Computed values

tetragonal intermetallic Fe5Pt3Ni2 in P4/mmm
functional: rSCAN
magnetization M: 1.74 μB per atom

trigonal MgCdHgSe3 (magnesium cadmium mercury selenide) in P3m1
functional: GGA-PBEsol
remark: doubtful: the gap is so narrow that the bands may be inverted
electron effective mass: 0.03 m0

Rb6TlAlO6 in Cm
functional: GGA-PBE
E_f: -1.49 eV/atom

monoclinic TaNb3S8 (tantalum niobium sulfide) in P2/m
functional: GGA-PBEsol
mean bond length between the S site and its 3 nearest neighbours: 2.436 Å

tetragonal GaTaO4 (gallium tantalum oxide) in I41/amd
functional: GGA-PBE
calculated min. direct gap: 3.647 eV

rhombohedral MgGeSSe in R3m
functional: mBJ
calculated bandgap: 1.33 eV

tetragonal In2SnSiO6 in I4/m
functional: MACE-MPA-0 (machine-learned potential)
volume: 11.6 Å³ per atom

KLiTe in P4/nmm, +1.5% biaxial strain in the (001) plane
functional: GW (G₀W₀@PBE)
calculated min. direct gap: 3.907 eV

GeSn3O4, 2D sheet
functional: r²SCAN+D3(BJ)
remark: doubtful
ionization potential: 5.54 eV

monoclinic Ga3In3S2Se4 in Cm, -2.25% biaxial strain in the (001) plane
functional: SevenNet-0+D3(BJ) (machine-learned potential)
strain energy: 5.285 meV atom⁻¹
average in-plane normal stress (+ tensile, − compressive): -1.519 GPa

monoclinic Zn8S2Se3Te3 in Pm, -1.5% biaxial strain in the (001) plane
functional: GGA-PBE
volume: 24.3 Å³ per atom

rhombohedral Sb
functional: GGA-PBE
volume: 32.7 Å³ per atom
experiment: volume = 30.14 Å³/atom (diffraction)

trigonal Pb2TaCGe2 in P3m1
functional: GGA-PBE
density of states within about 0.2 eV of the Fermi energy: 0.466 states/eV per atom

orthorhombic perovskite TiBaO3, +2.4% biaxial strain in the (001) plane
functional: DFT-LDA
electron effective mass: 0.90 m0
experiment: unstrained TiBaO3 (phase not stated): electron mass = 10 m_e (smallest effective mass, slightly oxygen-deficient)

zincblende GaN
functional: r²SCAN+D4
volume: 11.3 Å³ per atom
experiment: GaN (P63mc): volume = 11.52 Å³/atom (diffraction)

trigonal MnCrPGe in P3m1
functional: GGA-PBEsol
remark: not the ground state
volume: 12.3 Å³ per atom